DFT results

CaSnO3 (space group R-3) | HSE06 | calculated bandgap energy: 4.8 eV; vs measured: band gap 4.4 eV (powder, optical absorption)
CdAg (space group P4/nmm) | PBEsol | ρλ perpendicular to the c-axis: 8.878 10⁻¹⁶ Ω m² | ρλ along the c-axis: 10.27 10⁻¹⁶ Ω m²
nickel metasilicate (NiSiO3) (space group R-3), -2.25% uniaxial strain along [0001] | DD-RSH-CAM | net magnetization: 0.4 μB/atom
Ba2HFI2 (space group P-4m2), +0.8% uniaxial strain along [110] | DD-r2SCANH | calculated bandgap energy: 5.6 eV
magnesium dioxide (MgO2) (space group Pa-3) | HSE06 | calculated direct band gap: 6.328 eV; vs measured: MgO2 (Pa-3): optical gap 4.41 eV (nanostructure, UV-Vis absorption)
Hf3S4Se2 (space group Cm) | LDA | direction-averaged hole mass m_h (harmonic mean): 0.487 m0
La2GeMoO8 (space group I-4), +2.4% biaxial strain in the (001) plane, other dimensions held | r2SCAN | calculated direct band gap: 2.871 eV
Rb2NaNbSe4 (space group I-42m) | HSE06 | calculated bandgap energy: 2.5 eV